Relaxed structures from a DFT study of P on Si's site in Si2ON2 (Cmc21)

They can include metastable forms and reference structures, such as a clean host or a free molecule. Learned potentials proposed many of the starting structures, and made any amorphous part.

A periodic cell (N32O16PSi31, charge -2, net moment 1 μB), relaxed in HSE06 with forces of up to 0.17 eV/Å left:
80
Lattice="8.8846 -5.5009 0 -8.8846 -5.5009 0 0 -5.5009 -9.712" pbc="T T T"
Si -2.803 -13.01 -9.682
Si -1.619 -10.187 -9.705
O 4.422 -12.558 -9.553
O -4.407 -12.693 -9.468
Si 7.707 -10.326 -9.548
O -0.035 -9.853 -9.532
N -7.03 -11.588 -9.091
N 2.533 -14.416 -8.978
N 1.952 -11.632 -8.988
N -2.561 -8.969 -8.96
N 2.423 -8.846 -9.008
N -1.947 -6.286 -8.965
N -2.265 -14.476 -8.939
N -1.943 -11.702 -8.944
O -0.22 -4.981 -8.052
Si 1.325 -6.142 -7.403
Si -1.556 -11.829 -7.275
Si 1.612 -11.775 -7.311
Si -6.014 -9.054 -7.336
Si 6.065 -9.103 -7.303
Si -2.876 -9.048 -7.265
Si 2.856 -8.948 -7.345
Si -1.426 -6.252 -7.312
O 4.445 -9.276 -7.212
O 0.034 -12.08 -7.048
O -4.445 -9.378 -6.998
O 0.004 -6.926 -6.79
N 2.522 -13.024 -6.557
N 1.991 -10.251 -6.574
N 2.486 -7.432 -6.636
N -2.435 -13.095 -6.512
N -6.928 -10.27 -6.529
N -1.968 -10.33 -6.522
N -2.464 -7.558 -6.537
N 6.747 -10.396 -6.426
Si 2.84 -7.355 -4.962
Si -1.57 -10.184 -4.856
Si 1.599 -10.138 -4.908
Si -5.976 -7.409 -4.897
Si -2.827 -7.437 -4.877
Si 6.009 -7.424 -4.859
Si 1.558 -4.636 -4.886
Si -1.619 -4.688 -4.838
O 0.015 -9.905 -4.653
O 4.43 -7.096 -4.678
O -4.408 -7.136 -4.611
O -0.031 -4.347 -4.648
N 2.009 -11.644 -4.158
N -1.977 -11.678 -4.083
N -6.395 -8.898 -4.113
N -2.438 -8.932 -4.071
N 2.468 -8.865 -4.149
N 6.369 -8.927 -4.079
N -1.952 -6.191 -4.063
N 1.953 -6.135 -4.117
Si 2.819 -9.04 -2.463
Si -7.305 -6.349 -2.509
Si 1.58 -6.285 -2.451
Si 2.932 -3.556 -2.453
Si -2.772 -9.135 -2.379
Si -1.586 -6.334 -2.407
Si 7.338 -6.341 -2.412
Si -2.907 -3.578 -2.422
O 0.026 -12.281 -2.33
O -4.384 -9.419 -2.207
O 4.391 -9.381 -2.216
O 0.004 -6.572 -2.18
N 1.871 -10.32 -1.764
N 2.454 -7.551 -1.689
N 6.391 -7.588 -1.674
N -6.317 -7.526 -1.726
N -2.019 -4.841 -1.657
N 1.97 -4.776 -1.698
N -1.806 -10.341 -1.617
N -2.444 -7.606 -1.644
P 1.165 -10.19 -0.207
Si 2.849 -7.433 -0.004
Si 1.555 -4.628 -0.032
Si -2.899 -1.939 -0.003
Si 2.868 -1.844 -0.038

A periodic cell (N32O16PSi31, charge -4, net moment 1 μB), relaxed in HSE06 with forces of up to 0.14 eV/Å left:
80
Lattice="8.8846 -5.5009 0 -8.8846 -5.5009 0 0 -5.5009 -9.712" pbc="T T T"
Si -2.794 -13.061 -9.692
Si 2.942 -12.902 -9.698
Si -1.632 -10.215 -9.698
Si 2.857 -7.374 -9.674
O 4.499 -12.367 -9.606
O -4.375 -12.775 -9.494
Si 7.715 -10.317 -9.544
O -0.047 -9.875 -9.52
N -6.976 -11.736 -9.04
N 1.944 -11.656 -8.976
N -2.598 -8.995 -8.96
N 2.493 -8.949 -8.988
N -1.848 -6.347 -8.997
N -2.292 -14.518 -8.921
N -1.935 -11.741 -8.946
N -6.064 -8.832 -8.939
O -0.219 -5.013 -8.058
Si 1.299 -6.049 -7.531
Si -1.546 -11.869 -7.278
Si 1.625 -11.795 -7.294
Si 6.049 -9.149 -7.293
Si -5.949 -9.033 -7.331
Si 2.858 -8.966 -7.308
Si -1.354 -6.263 -7.327
O 4.448 -9.353 -7.157
Si -2.865 -9.068 -7.25
O 0.039 -12.125 -7.045
O -4.401 -9.384 -6.845
O 0.059 -6.888 -6.742
N -6.917 -10.238 -6.553
N 2.538 -7.474 -6.595
N -2.435 -13.133 -6.515
N 2.531 -13.009 -6.505
N -1.937 -10.361 -6.534
N 1.975 -10.274 -6.536
N -2.424 -7.577 -6.543
N 6.753 -10.439 -6.429
Si 2.868 -7.36 -4.965
Si -1.56 -10.221 -4.858
Si 1.608 -10.137 -4.861
Si -2.833 -7.47 -4.89
Si 6.021 -7.473 -4.859
Si 1.574 -4.638 -4.918
Si -6.002 -7.387 -4.847
Si -1.61 -4.738 -4.845
O -0.029 -4.379 -4.66
O 0.012 -9.9 -4.638
O -4.408 -7.145 -4.6
O 4.464 -7.105 -4.629
N -1.926 -11.743 -4.114
N 2.007 -11.624 -4.064
N -2.466 -8.98 -4.093
N 6.36 -8.988 -4.083
N -6.442 -8.879 -4.096
N 2.485 -8.848 -4.144
N -1.946 -6.238 -4.064
N 2.001 -6.112 -4.123
Si 2.809 -9.006 -2.457
Si 1.637 -6.255 -2.458
Si -2.82 -9.179 -2.399
Si -1.557 -6.382 -2.411
Si 7.285 -6.388 -2.416
Si -7.344 -6.265 -2.376
Si -2.937 -3.654 -2.426
Si 2.876 -3.498 -2.435
O -0.014 -12.241 -2.235
O 4.361 -9.478 -2.228
O -4.437 -9.361 -2.242
O 0.045 -6.519 -2.236
N 1.658 -10.138 -1.832
N -2.404 -7.664 -1.655
N 6.383 -7.676 -1.689
N -6.33 -7.486 -1.689
N 2.595 -7.468 -1.719
N -2.034 -4.901 -1.651
N 1.948 -4.745 -1.685
N -2.011 -10.452 -1.637
P 0.545 -9.246 -0.807
Si 1.562 -4.651 -0.006
Si -2.884 -1.939 -0.015

A periodic cell (N32O16PSi31, charge -2, net moment 1 μB), relaxed in DD-RSH-CAM with forces of up to 0.24 eV/Å left:
80
Lattice="8.8846 -5.5009 0 -8.8846 -5.5009 0 0 -5.5009 -9.712" pbc="T T T"
Si -2.878 -12.96 -9.696
Si 2.861 -12.958 -9.707
Si -1.617 -10.177 -9.702
O 4.423 -12.555 -9.645
Si 7.508 -10.258 -9.557
O -4.468 -12.663 -9.516
O -0.027 -9.91 -9.545
N -2.437 -14.435 -8.961
N 6.869 -11.754 -8.978
N -7.031 -11.652 -9.039
N 1.965 -11.659 -8.967
N -2.531 -8.942 -8.958
N 2.424 -8.891 -8.979
N 2.617 -14.401 -8.942
N -1.998 -11.678 -8.941
O 8.453 -10.302 -8.181
Si -1.377 -6.118 -7.377
Si -1.574 -11.802 -7.281
Si 1.592 -11.816 -7.303
Si -5.968 -9.05 -7.329
Si 6.036 -9.063 -7.288
Si -2.832 -8.994 -7.259
Si 2.864 -9.027 -7.326
Si 1.53 -6.259 -7.322
O 4.438 -9.274 -7.161
O 0.007 -12.058 -7.086
O -4.396 -9.286 -6.968
O 0.057 -6.752 -6.88
N 2.503 -7.525 -6.574
N -2.452 -13.059 -6.506
N 2.473 -13.062 -6.526
N -6.857 -10.312 -6.531
N -1.956 -10.304 -6.52
N 1.999 -10.303 -6.55
N -2.374 -7.521 -6.536
N 6.743 -10.345 -6.421
Si -1.557 -10.169 -4.857
Si 1.609 -10.187 -4.885
Si -5.968 -7.447 -4.892
Si -2.802 -7.413 -4.899
Si 2.864 -7.417 -4.896
Si 1.582 -4.675 -4.893
Si 6.025 -7.413 -4.848
Si -1.602 -4.674 -4.845
O 0.031 -9.963 -4.657
O -4.396 -7.196 -4.668
O 4.441 -7.166 -4.661
O -0.003 -4.413 -4.695
N 2.037 -11.684 -4.142
N -2.008 -11.641 -4.071
N -6.399 -8.933 -4.105
N -2.394 -8.899 -4.071
N 2.464 -8.914 -4.116
N 6.434 -8.897 -4.068
N -1.981 -6.155 -4.056
N 1.98 -6.169 -4.103
Si -7.301 -6.372 -2.507
O 0.016 -12.207 -2.371
Si -2.788 -9.082 -2.398
Si 2.835 -9.076 -2.428
Si -1.591 -6.305 -2.412
Si 1.576 -6.321 -2.44
Si 7.333 -6.31 -2.411
Si -2.881 -3.551 -2.425
Si 2.917 -3.59 -2.449
O -4.387 -9.363 -2.243
O 4.422 -9.321 -2.243
O -0.007 -6.537 -2.218
N 1.956 -10.392 -1.739
N -6.392 -7.593 -1.707
N 2.411 -7.597 -1.671
N 6.425 -7.574 -1.673
N 1.999 -4.827 -1.677
N -1.849 -10.305 -1.615
N -2.457 -7.567 -1.644
N -2.018 -4.821 -1.65
P 1.137 -10.311 -0.224
Si 1.56 -4.672 -0.017
Si -2.911 -1.933 -0.016
Si 2.83 -1.891 -0.037

A periodic cell (N32O16PSi31, charge -4, net moment 1 μB), relaxed in DD-RSH-CAM with forces of up to 0.23 eV/Å left:
80
Lattice="8.8846 -5.5009 0 -8.8846 -5.5009 0 0 -5.5009 -9.712" pbc="T T T"
Si -2.798 -13.059 -9.694
Si 2.933 -12.913 -9.692
Si -1.624 -10.221 -9.698
Si 2.857 -7.393 -9.667
O 4.497 -12.446 -9.631
O -4.379 -12.82 -9.532
Si 7.704 -10.316 -9.538
O -0.037 -9.931 -9.547
N -6.938 -11.752 -9.006
N 1.977 -11.649 -8.962
N -2.554 -8.985 -8.951
N 2.48 -8.954 -8.972
N -1.887 -6.325 -8.987
N -2.278 -14.504 -8.912
N 2.752 -14.317 -8.917
N -1.967 -11.732 -8.937
O -0.228 -5.032 -8.089
Si 1.305 -6.043 -7.526
Si -1.551 -11.849 -7.277
Si 1.627 -11.792 -7.291
Si 6.059 -9.13 -7.288
Si -5.965 -9.025 -7.325
Si 2.869 -8.973 -7.297
Si -1.355 -6.24 -7.333
O 4.464 -9.31 -7.171
Si -2.864 -9.051 -7.249
O 0.035 -12.057 -7.082
O -4.406 -9.329 -6.886
O 0.055 -6.849 -6.764
N 2.524 -7.505 -6.563
N -2.41 -13.124 -6.505
N 2.491 -13.021 -6.488
N -1.965 -10.355 -6.521
N 2.016 -10.291 -6.518
N -6.907 -10.247 -6.544
N -2.412 -7.571 -6.533
N 6.765 -10.418 -6.429
Si -1.56 -10.223 -4.856
Si 1.614 -10.154 -4.855
Si -2.835 -7.47 -4.888
Si 6.025 -7.477 -4.856
Si 2.869 -7.385 -4.948
Si 1.578 -4.657 -4.912
Si -6.006 -7.405 -4.843
Si -1.602 -4.74 -4.843
O 0.017 -9.967 -4.667
O -0.021 -4.439 -4.667
O -4.413 -7.198 -4.632
O 4.466 -7.174 -4.644
N -1.962 -11.729 -4.104
N 2.033 -11.632 -4.052
N -2.433 -8.965 -4.086
N 6.399 -8.978 -4.073
N -6.462 -8.887 -4.087
N 2.46 -8.858 -4.121
N -1.978 -6.224 -4.056
N 2.029 -6.117 -4.11
Si 1.636 -6.257 -2.453
Si -2.824 -9.158 -2.402
Si 2.814 -9.003 -2.447
Si -1.557 -6.368 -2.411
Si 7.276 -6.367 -2.415
Si -7.344 -6.268 -2.379
Si -2.922 -3.637 -2.424
Si 2.872 -3.499 -2.432
O -0.022 -12.172 -2.265
O -4.437 -9.298 -2.276
O 0.041 -6.471 -2.267
O 4.376 -9.416 -2.248
N 1.695 -10.157 -1.813
N 6.417 -7.673 -1.678
N -6.373 -7.505 -1.672
N 2.565 -7.478 -1.706
N 1.982 -4.76 -1.672
N -2.055 -10.447 -1.634
N -2.385 -7.655 -1.649
N -2.046 -4.896 -1.644
P 0.5 -9.269 -0.892
Si 1.573 -4.663 0
Si -2.876 -1.947 -0.015

A periodic cell (N32O16PSi31, charge -2, atomic moments summing to 0.5 μB), relaxed in HSE06 with forces of up to 0.18 eV/Å left:
80
Lattice="8.8846 -5.5009 0 -8.8846 -5.5009 0 0 -5.5009 -9.712" pbc="T T T"
Si -2.805 -13.011 -9.682
Si -1.621 -10.19 -9.704
O 4.424 -12.572 -9.561
O -4.41 -12.695 -9.475
Si 7.707 -10.325 -9.547
O -0.034 -9.866 -9.538
N -7.031 -11.587 -9.091
N 2.523 -14.415 -8.978
N 6.934 -11.783 -8.963
N 1.962 -11.63 -8.987
N -2.553 -8.968 -8.958
N 2.418 -8.845 -9.006
N -2.264 -14.475 -8.939
N -1.953 -11.702 -8.942
O -0.223 -4.976 -8.049
Si 1.331 -6.143 -7.401
Si -1.559 -11.827 -7.274
Si 1.615 -11.772 -7.311
Si -6.019 -9.052 -7.337
Si 6.069 -9.101 -7.303
Si -2.875 -9.046 -7.265
Si 2.858 -8.947 -7.345
Si -1.428 -6.251 -7.311
O 4.449 -9.269 -7.219
O 0.033 -12.067 -7.058
O -4.448 -9.369 -7.007
O 0.005 -6.925 -6.788
N 2.513 -13.025 -6.554
N 2.001 -10.251 -6.572
N 2.488 -7.433 -6.635
N -2.428 -13.097 -6.509
N -6.927 -10.27 -6.529
N -1.978 -10.332 -6.519
N -2.462 -7.558 -6.535
N 6.746 -10.395 -6.427
Si 2.839 -7.358 -4.96
Si -1.573 -10.187 -4.855
Si 1.602 -10.14 -4.908
Si -5.979 -7.411 -4.897
Si -2.825 -7.439 -4.876
Si 6.013 -7.428 -4.858
Si 1.56 -4.638 -4.886
Si -1.621 -4.69 -4.838
O 0.016 -9.92 -4.66
O 4.431 -7.11 -4.682
O -4.408 -7.149 -4.617
O -0.031 -4.358 -4.649
N 2.019 -11.642 -4.154
N -1.984 -11.677 -4.079
N -6.401 -8.898 -4.112
N -2.43 -8.931 -4.069
N 2.46 -8.864 -4.146
N 6.376 -8.928 -4.076
N -1.961 -6.19 -4.061
N 1.961 -6.134 -4.115
Si 2.815 -9.038 -2.461
Si -7.302 -6.346 -2.507
Si 1.582 -6.283 -2.451
Si 2.931 -3.554 -2.454
Si -2.769 -9.133 -2.379
Si -1.59 -6.332 -2.407
Si 7.337 -6.34 -2.411
Si -2.906 -3.576 -2.421
O 0.027 -12.273 -2.336
O -4.382 -9.41 -2.212
O 4.39 -9.37 -2.221
O 0.003 -6.559 -2.19
N 1.874 -10.321 -1.756
N 2.444 -7.552 -1.686
N 6.4 -7.59 -1.671
N -6.322 -7.527 -1.724
N -2.028 -4.843 -1.654
N 1.978 -4.778 -1.696
N -1.808 -10.34 -1.616
N -2.438 -7.606 -1.642
P 1.167 -10.192 -0.205
Si 2.847 -7.436 -0.004
Si 1.559 -4.63 -0.031
Si -2.894 -1.94 -0.002
Si 2.864 -1.845 -0.037

A periodic cell (N32O16PSi31, charge -3), relaxed in HSE06:
80
Lattice="8.8846 -5.5009 0 -8.8846 -5.5009 0 0 -5.5009 -9.712" pbc="T T T"
Si -2.827 -13.041 -9.69
Si 2.978 -12.874 -9.702
Si -1.666 -10.2 -9.698
Si 7.699 -10.375 -9.594
O -4.433 -12.718 -9.493
O -0.072 -9.886 -9.526
N -7.082 -11.58 -9.107
N -2.279 -14.513 -8.955
N 1.98 -11.621 -8.975
N -2.621 -8.976 -8.953
N 2.387 -8.837 -9
N -1.889 -6.339 -8.965
N -1.973 -11.726 -8.946
N -5.845 -8.789 -8.906
O -0.222 -4.999 -7.998
Si 1.3 -6.063 -7.426
Si -1.54 -11.855 -7.287
Si 1.638 -11.779 -7.304
Si 6.055 -9.128 -7.319
Si -5.884 -9.013 -7.302
Si 2.838 -8.928 -7.341
Si -1.393 -6.255 -7.309
O 4.432 -9.272 -7.227
Si -2.864 -9.059 -7.237
O 0.051 -12.108 -7.077
O -4.377 -9.401 -6.747
O 0.031 -6.9 -6.73
N 1.98 -10.238 -6.566
N 2.492 -7.411 -6.638
N -2.426 -13.122 -6.525
N 2.544 -12.999 -6.518
N -1.92 -10.347 -6.542
N -6.898 -10.22 -6.542
N -2.431 -7.567 -6.533
N 6.722 -10.418 -6.43
Si 2.826 -7.35 -4.964
Si -1.572 -10.211 -4.865
Si 1.598 -10.129 -4.897
Si -2.823 -7.456 -4.88
Si 6.002 -7.458 -4.877
Si -5.974 -7.396 -4.872
Si 1.567 -4.622 -4.903
Si -1.625 -4.712 -4.847
O 4.428 -7.131 -4.688
O -0.036 -4.366 -4.68
O 0.008 -9.937 -4.639
O -4.397 -7.148 -4.587
N -1.994 -11.707 -4.11
N 2.022 -11.627 -4.148
N -2.442 -8.958 -4.082
N 6.361 -8.957 -4.086
N -6.429 -8.877 -4.097
N 2.432 -8.842 -4.134
N -1.952 -6.212 -4.061
N 1.972 -6.112 -4.11
Si -7.339 -6.332 -2.512
O -0.002 -12.298 -2.378
Si -2.804 -9.16 -2.396
Si 2.772 -9.034 -2.433
Si -1.591 -6.357 -2.404
Si 7.307 -6.376 -2.439
Si 1.59 -6.281 -2.441
Si -2.936 -3.613 -2.43
Si 2.89 -3.536 -2.44
O -4.42 -9.388 -2.227
O 4.357 -9.399 -2.243
O 0.004 -6.567 -2.195
N 1.769 -10.302 -1.798
N 6.418 -7.647 -1.685
N -6.358 -7.509 -1.719
N 2.46 -7.533 -1.667
N -2.059 -4.877 -1.651
N 1.945 -4.764 -1.683
N -1.893 -10.396 -1.643
N -2.44 -7.64 -1.65
P 1.041 -10.14 -0.226
O 4.506 -6.774 -0.03
Si 1.535 -4.632 -0.013
Si -2.899 -1.924 -0.024
Si 2.818 -1.823 -0.028

A periodic cell (N32O16PSi31, charge -4, atomic moments summing to 0.5 μB), relaxed in HSE06 with forces of up to 0.10 eV/Å left:
80
Lattice="8.8846 -5.5009 0 -8.8846 -5.5009 0 0 -5.5009 -9.712" pbc="T T T"
Si -2.793 -13.062 -9.692
Si 2.936 -12.907 -9.699
Si -1.634 -10.217 -9.699
Si 2.855 -7.376 -9.675
O 4.496 -12.382 -9.614
O -4.376 -12.784 -9.505
Si 7.722 -10.319 -9.543
O -0.046 -9.884 -9.524
N -6.965 -11.733 -9.034
N 1.951 -11.655 -8.976
N -2.591 -8.994 -8.958
N 2.487 -8.947 -8.985
N -1.854 -6.343 -8.995
N -2.28 -14.517 -8.923
N -1.945 -11.739 -8.944
N -6.089 -8.835 -8.94
O -0.217 -5.01 -8.055
Si 1.306 -6.047 -7.528
Si -1.549 -11.867 -7.279
Si 1.628 -11.795 -7.296
Si 6.056 -9.145 -7.297
Si -5.959 -9.035 -7.333
Si 2.86 -8.966 -7.306
Si -1.357 -6.259 -7.328
O 4.454 -9.343 -7.164
Si -2.867 -9.067 -7.249
O 0.038 -12.113 -7.055
O -4.408 -9.376 -6.851
O 0.061 -6.882 -6.742
N 2.534 -7.476 -6.591
N -2.428 -13.135 -6.512
N 2.52 -13.015 -6.502
N -1.947 -10.363 -6.532
N 1.987 -10.278 -6.534
N -6.918 -10.238 -6.546
N -2.419 -7.578 -6.542
N 6.756 -10.433 -6.43
Si 2.866 -7.365 -4.962
Si -1.562 -10.224 -4.859
Si 1.611 -10.139 -4.862
Si -2.83 -7.472 -4.891
Si 6.024 -7.475 -4.858
Si 1.575 -4.64 -4.911
Si -6.003 -7.389 -4.846
Si -1.611 -4.741 -4.844
O -0.03 -4.389 -4.658
O 0.013 -9.915 -4.646
O -4.408 -7.155 -4.607
O 4.465 -7.12 -4.632
N -1.934 -11.741 -4.11
N 2.017 -11.622 -4.061
N -2.457 -8.979 -4.092
N 6.367 -8.987 -4.08
N -6.448 -8.878 -4.094
N 2.477 -8.848 -4.138
N -1.953 -6.238 -4.061
N 2.011 -6.112 -4.12
Si 2.806 -9.005 -2.453
Si 1.639 -6.252 -2.458
Si -2.818 -9.174 -2.4
Si -1.558 -6.379 -2.41
Si 7.283 -6.383 -2.413
Si -7.342 -6.262 -2.375
Si -2.934 -3.652 -2.424
Si 2.875 -3.497 -2.434
O -4.435 -9.348 -2.25
O -0.014 -12.231 -2.24
O 4.361 -9.47 -2.231
O 0.045 -6.509 -2.242
N 1.658 -10.138 -1.824
N -2.396 -7.663 -1.652
N 6.393 -7.677 -1.687
N -6.339 -7.488 -1.687
N 2.587 -7.468 -1.717
N 1.957 -4.747 -1.681
N -2.016 -10.449 -1.634
N -2.04 -4.901 -1.649
P 0.535 -9.243 -0.824
Si 1.565 -4.652 -0.006
Si -2.882 -1.941 -0.017

A periodic cell (N32O16PSi31, charge -5), relaxed in HSE06:
80
Lattice="8.8846 -5.5009 0 -8.8846 -5.5009 0 0 -5.5009 -9.712" pbc="T T T"
Si 2.913 -12.961 -9.704
Si -1.603 -10.154 -9.653
Si 2.821 -7.4 -9.664
Si -2.846 -7.34 -9.71
Si -2.858 -12.965 -9.645
O 4.477 -12.437 -9.627
Si 7.608 -10.181 -9.591
O -0.007 -9.878 -9.485
O -4.43 -12.672 -9.429
N 1.815 -6.301 -9.081
N 1.943 -11.694 -8.982
N 2.549 -8.992 -8.986
N -6.135 -8.891 -8.961
N -2.318 -14.387 -8.881
N -1.973 -11.663 -8.891
N 6.966 -11.698 -8.871
N -2.521 -8.902 -8.901
O -0.089 -15.525 -8.383
Si 1.041 -5.609 -7.848
Si -5.95 -9.043 -7.36
Si 1.638 -11.815 -7.302
Si 6.08 -9.089 -7.259
Si 2.948 -9.024 -7.292
Si -1.55 -11.838 -7.23
O 4.526 -9.493 -7.197
Si -2.857 -9.081 -7.219
Si -1.553 -6.318 -7.216
O 0.041 -12.105 -7.043
O -4.403 -9.39 -6.87
O 0.017 -6.591 -6.933
N -6.964 -10.22 -6.613
N 2.555 -13.038 -6.545
N -1.934 -10.334 -6.473
N 2.056 -10.332 -6.55
N 2.737 -7.613 -6.503
N -2.434 -13.088 -6.43
N 6.843 -10.365 -6.408
N -2.438 -7.596 -6.448
Si 1.576 -4.734 -4.955
Si 1.692 -10.167 -4.878
Si -6.014 -7.462 -4.886
Si 2.967 -7.444 -4.909
Si -1.478 -10.179 -4.799
O 0.1 -9.834 -4.782
Si -2.84 -7.48 -4.787
Si -1.6 -4.7 -4.786
Si 6.095 -7.391 -4.739
O -4.425 -7.222 -4.592
O -0.009 -4.465 -4.627
O 4.53 -7.072 -4.462
N 2.021 -11.698 -4.139
N -6.473 -8.947 -4.143
N 2.574 -8.93 -4.082
N 2.005 -6.193 -4.125
N -1.83 -11.66 -4.022
N -2.39 -8.949 -4.017
N 6.428 -8.932 -4.011
N -2.014 -6.188 -4.015
Si -7.301 -6.429 -2.455
Si 1.594 -6.319 -2.463
Si 2.838 -3.564 -2.474
O -4.481 -9.376 -2.399
Si 2.804 -9.097 -2.386
Si -1.608 -6.347 -2.359
O 0.107 -1.631 -2.401
Si -2.881 -9.161 -2.343
Si 7.564 -6.204 -2.294
Si -2.866 -3.538 -2.34
O -0.008 -6.549 -2.222
O 4.419 -9.366 -2.128
N 1.707 -10.317 -1.884
P -0.021 -9.89 -1.711
N -6.268 -7.565 -1.697
N 2.457 -7.564 -1.677
N 1.946 -4.811 -1.689
N -2.501 -7.603 -1.616
N 6.539 -7.585 -1.612
N -2.019 -4.853 -1.595
N 6.537 -4.957 -1.44
Si 1.597 -4.678 -0.001

A periodic cell (N32O16PSi31, charge -2, atomic moments summing to 0.6 μB), relaxed in DD-RSH-CAM with forces of up to 0.13 eV/Å left:
80
Lattice="8.8846 -5.5009 0 -8.8846 -5.5009 0 0 -5.5009 -9.712" pbc="T T T"
Si -2.878 -12.958 -9.698
Si 2.862 -12.961 -9.704
Si -1.616 -10.177 -9.701
O 4.426 -12.559 -9.625
Si 7.521 -10.254 -9.559
O -4.47 -12.66 -9.525
O -0.023 -9.913 -9.543
N -2.438 -14.434 -8.964
N 6.878 -11.751 -8.984
N 1.97 -11.659 -8.967
N -7.033 -11.649 -9.04
N -2.526 -8.941 -8.957
N 2.429 -8.892 -8.98
N 2.61 -14.405 -8.943
N -2.002 -11.676 -8.941
O 8.459 -10.287 -8.173
Si -1.374 -6.114 -7.38
Si -1.577 -11.8 -7.282
Si 1.593 -11.818 -7.305
Si -5.971 -9.052 -7.329
Si 6.04 -9.063 -7.289
Si -2.832 -8.991 -7.259
Si 2.865 -9.03 -7.325
Si 1.539 -6.263 -7.322
O 0.006 -12.055 -7.096
O 4.441 -9.271 -7.149
O -4.398 -9.282 -6.968
O 0.06 -6.753 -6.891
N 2.503 -7.529 -6.574
N -2.447 -13.06 -6.507
N 2.467 -13.066 -6.525
N -6.854 -10.316 -6.529
N -1.962 -10.305 -6.52
N 2.003 -10.306 -6.549
N -2.372 -7.518 -6.538
N 6.744 -10.345 -6.42
Si -1.562 -10.168 -4.858
Si 1.608 -10.189 -4.885
Si -5.972 -7.448 -4.893
Si -2.802 -7.412 -4.902
Si 2.862 -7.421 -4.895
Si 1.583 -4.678 -4.891
Si 6.027 -7.415 -4.85
Si -1.602 -4.676 -4.843
O 0.028 -9.967 -4.666
O -4.398 -7.196 -4.675
O 4.441 -7.174 -4.666
O -0.002 -4.416 -4.686
N 2.034 -11.685 -4.14
N -2.013 -11.64 -4.072
N -6.4 -8.934 -4.105
N -2.396 -8.898 -4.072
N 2.46 -8.916 -4.112
N 6.437 -8.896 -4.068
N -1.984 -6.155 -4.055
N 1.984 -6.171 -4.102
Si -7.305 -6.371 -2.505
O 0.01 -12.204 -2.373
Si -2.788 -9.08 -2.398
Si 2.831 -9.08 -2.423
Si -1.591 -6.304 -2.412
Si 1.58 -6.321 -2.439
Si 7.326 -6.307 -2.411
Si -2.881 -3.552 -2.425
Si 2.914 -3.59 -2.449
O -4.389 -9.356 -2.245
O 4.421 -9.327 -2.248
O -0.005 -6.537 -2.226
N 1.948 -10.393 -1.73
N -6.398 -7.593 -1.708
N 2.419 -7.596 -1.669
N 6.416 -7.571 -1.675
N 2.003 -4.829 -1.675
N -1.852 -10.303 -1.615
N -2.455 -7.565 -1.645
N -2.016 -4.819 -1.649
P 1.13 -10.31 -0.218
Si 1.564 -4.675 -0.016
Si -2.906 -1.932 -0.013
Si 2.827 -1.89 -0.039

A periodic cell (N32O16PSi31, charge -3), relaxed in DD-RSH-CAM with forces of up to 0.19 eV/Å left:
80
Lattice="8.8846 -5.5009 0 -8.8846 -5.5009 0 0 -5.5009 -9.712" pbc="T T T"
Si -2.831 -13.039 -9.69
Si 2.972 -12.88 -9.697
Si -1.66 -10.204 -9.696
Si 7.69 -10.375 -9.585
O -4.439 -12.748 -9.526
O -0.063 -9.933 -9.549
N -7.072 -11.592 -9.095
N 2.003 -11.614 -8.964
N 2.382 -8.842 -8.991
N -1.919 -6.324 -8.954
N -2.278 -14.502 -8.945
N -1.996 -11.719 -8.937
N -2.59 -8.968 -8.946
N -5.882 -8.775 -8.884
O -0.237 -5.019 -8.022
Si 1.302 -6.064 -7.422
Si -1.548 -11.839 -7.284
Si 1.634 -11.771 -7.301
Si 6.058 -9.115 -7.311
Si -5.894 -9.001 -7.291
Si 2.846 -8.932 -7.337
Si -1.397 -6.24 -7.31
O 4.441 -9.238 -7.242
Si -2.861 -9.045 -7.235
O 0.043 -12.047 -7.108
O -4.378 -9.351 -6.773
O 0.026 -6.87 -6.749
N 2.008 -10.245 -6.552
N 2.485 -7.429 -6.62
N -2.41 -13.115 -6.516
N 2.506 -13.005 -6.506
N -1.946 -10.343 -6.53
N -6.888 -10.23 -6.541
N -2.421 -7.561 -6.522
N 6.724 -10.407 -6.426
Si 2.831 -7.365 -4.953
Si -1.574 -10.213 -4.862
Si 1.601 -10.144 -4.892
Si -2.827 -7.457 -4.878
Si 6.006 -7.462 -4.872
Si -5.982 -7.409 -4.872
Si 1.57 -4.638 -4.904
Si -1.621 -4.715 -4.845
O 0.01 -9.991 -4.671
O 4.431 -7.19 -4.697
O -0.03 -4.423 -4.685
O -4.405 -7.197 -4.623
N -2.02 -11.698 -4.101
N 2.045 -11.633 -4.137
N -6.444 -8.885 -4.092
N -2.416 -8.947 -4.074
N 6.391 -8.95 -4.076
N 2.412 -8.849 -4.121
N -1.986 -6.2 -4.054
N 1.996 -6.114 -4.102
Si -7.335 -6.334 -2.512
O -0.004 -12.243 -2.415
Si -2.801 -9.147 -2.396
Si 2.775 -9.031 -2.427
Si 7.307 -6.362 -2.439
Si -1.594 -6.345 -2.406
Si 1.59 -6.282 -2.44
Si -2.926 -3.598 -2.427
Si 2.89 -3.539 -2.442
O -4.417 -9.338 -2.253
O 4.366 -9.337 -2.258
O 0.001 -6.517 -2.236
N 1.801 -10.318 -1.788
N 6.447 -7.644 -1.674
N -6.387 -7.527 -1.712
N 2.435 -7.541 -1.655
N 1.972 -4.778 -1.675
N -1.912 -10.392 -1.638
N -2.42 -7.636 -1.642
N -2.073 -4.873 -1.644
P 1.043 -10.18 -0.237
O 4.505 -6.838 -0.043
Si 1.543 -4.641 -0.011
Si -2.891 -1.928 -0.022
Si 2.815 -1.839 -0.03
